First-principles data

1. C [Fd-3m], +2% biaxial strain in the (001) plane: GGA-PBEsol lowest optical phonon frequency at Γ (imaginary shown as negative) 1255 cm⁻¹, mean κ_lat (T = 300 K) 1983 W/m-K, basal-plane (⊥ c) lattice thermal conductivity at T = 300 K 1983 W/m-K, phonon thermal conductivity along the c-axis at 300 K 1984 W/m-K, directionally averaged lattice thermal conductivity at 300 K without isotope scattering 2780 W/m-K [experimental value: unstrained C (diamond, Fd-3m): thermal conductivity = 1950 W/(m K) (polycrystal, 298 K, CVD, 0.5 mm thick, 30 um grains, steady-state heat flow), thermal conductivity = 2000 W/(m K)]
2. β1-Cu3Al [Fm-3m]: r²SCAN cell volume per atom 12 Å3/atom
3. LiAlGe [I41md]: PBE+D3(BJ) density of states N(E) averaged over approximately E_F ± 0.2 eV 0.346 states/eV per atom
4. wurtzite ZnTe [P6₃mc]: LDA effective mass of electrons 0.09 mₑ [experimental value: ZnTe (F-43m): electron mass = 0.13 m_e]